Calculated properties

compound, symmetry, case, measured, functional, remark, result
calcium niobium nitride Ca2NbN3, C2/c, -, -, PBEsol, -, formation energy per atom -1.32 eV atom⁻¹
GaAlAsSb, R3m, "(11-20) face, 10.4 Å thick film", -, r2SCAN, -, surface energy σ 0.60 J/m²
C1b MnRhSb, -, "(110) face, 6.4 Å thick film", -, PBEsol, -, workfunction 4.52 eV
rubidium manganese bromide Rb4MnBr6, R-3c, "neutral H interstitial (H_i), supercell size: 44 atoms, reference: pure elements", -, PBEsol, -, ΔE_f 1.05 eV
antifluorite Mg2Ge, -, -, "band gap = 0.57 eV (CaF2 type, indirect, optical)", LDA, -, calculated largest gap near E_F 0.403 eV; calculated E_LUMO − E_HOMO 0.403 eV
intermetallic ZrPt4Pd, Cmcm, "(010) face, 17.8 Å thick film", -, HSE06, -, workfunction 4.63 eV
scandium aluminum nitride Sc4Al3N7, Cm, -, -, r2SCAN, -, a-axis length 10.13 Å; b 3.057 Å; unit-cell parameter c 9.201 Å
Zr4AsSe5, C2/m, -, -, HSE06, -, DOS within ~0.4 eV of E_F 0.309 states/eV per atom
molybdenum manganese arsenide MoMnAs, F-43m, "(110) face, 9.9 Å thick film", -, r2SCAN+rVV10, doubtful, net magnetic moment μ 0.27 μB per atom
intermetallic Ta2NiAl3, R-3m, "Au-for-Ni substitution (Au_Ni), on 1 of 4 sublattice sites", -, PBEsol+DMFT, -, max. long-lived d moment (PM state) 0.053 Bohr magnetons; largest equal-time local magnetic moment of any d shell 0.983 Bohr magnetons
CaYSeS, R3m, -, -, PBEsol, -, wavenumber of the lowest-lying optical phonon at the Brillouin zone centre (negative if imaginary) 157.6 1/cm
vanadium indium oxide VInO3, R3c, -, -, AM05, -, DOS within ~0.4 eV of E_F 0.546 states/eV per atom; spin polarization near the Fermi level 98.25 %; maximum site-projected spin moment 1.823 Bohr magnetons
copper tantalum oxide CuTa2O6, P-1, "(100) face, 14.6 Å thick film", -, r2SCAN+rVV10, not the ground state, E_vac − E_CBM 5.09 eV
AgCuGa2TeSe3, P1, -, -, HSE06, -, formation energy per atom -0.54 eV atom⁻¹
intermetallic Mg5In, R32, "(10-10) face, 9.5 Å thick film", -, HSE06, doubtful: it includes the strain energy of another functional's geometry, surface energy σ 0.70 J/m²
intermetallic WCo3, Pmmn, "(100) face, 4.0 Å thick film", -, r2SCAN, -, calculated band-gap energy 0.00 eV
NbVS5, P21/m, "Ta substituting for V, 1 in 4", -, PBEsol, doubtful: it includes the strain energy of another functional's geometry, substitutional energy -0.26 eV
La2OS2, -, "(010) film, around 8 Å in thickness, indices relative to the ordered structure's axes, outermost S exchanged for Te", -, HISS, -, calculated direct band gap 1.559 eV
ZnCd3Ge2Pb2As8, C2, -, -, PBEsol, -, DOS within ~0.4 eV of E_F 0.204 states/eV per atom; excess enthalpy over a mechanical mixture of I-42m Zn2GePbAs4 and I-42m Cd2GePbAs4 3.042 meV atom⁻¹
CaMgPd2Ga2, P-3m1, "Cu substituting for Pd, 1 in 12", -, r2SCAN, -, DOS within ~0.4 eV of E_F 0.399 states/eV per atom
zirconium cobalt germanide Zr3CoGe2, Pnma, "(100) face, 16.0 Å thick film", -, r2SCAN, -, average nearest-neighbour interatomic distance 2.525 Å; film thickness t from the outermost nuclear positions 15.74 Å; smallest interatomic separation 2.360 Å
platinum sulfide PtS2, R-3m, "sheet, thickness of 3 layers", "PtS2 (1T layered, P-3m1): band gap = 1.03 eV (few layers, film, 3.8 nm, 77 K, STS)", HSE06+D3, -, calculated band-gap energy 1.81 eV
copper zinc fluoride CuZnF5, C2/c, "Cl-for-F substitution (Cl_F) (site 1 of 3), on 1 of 20 sublattice sites", -, HSE06, not the ground state, calculated largest gap near E_F 3.327 eV; calculated E_LUMO − E_HOMO 1.663 eV; total spin moment m_s of the cell 8 Bohr magnetons; maximum site-projected spin moment 1.326 Bohr magnetons
intermetallic BaAg3In4, P4/mmm, "Al-for-In substitution (Al_In), Al doping level: 25%", -, PBEsol+D3(BJ), -, DOS within ~0.4 eV of E_F 0.444 states/eV per atom